DFT results

* PdMnSi [P-62m]: PBEsol volume 13.2 Å³/atom
* CdHgS2 [No. 156]: PET-MAD-S 1.6 (machine-learned potential) volume 25.8 Å³/atom
* cubic CaZrO3 [Pm-3m]: PBE volume 14.1 Å³/atom; vs experiment: volume = 12.99 Å³/atom (diffraction)
* CrB-type VB [Cmcm], +1.5% biaxial strain in the (001) plane: PBE volume 9.3 Å³/atom; vs experiment: unstrained VB (Cmcm): volume = 9.43 Å³/atom (diffraction)
* Ge5Si3 [No. 156], +1% (0001) biaxial strain: Tersoff (force field) volume 21.9 Å³/atom
* BaCdAsF [No. 129]: PET-MAD-S 1.6 (machine-learned potential) volume 23.5 Å³/atom
* CsLi2CuO2 [No. 139]: MACE-MPA-0 (machine-learned potential) volume 14.5 Å³/atom
* rock-salt TiN [No. 225]: LDA volume 9.1 Å³/atom; vs experiment: volume = 9.49 Å³/atom (diffraction)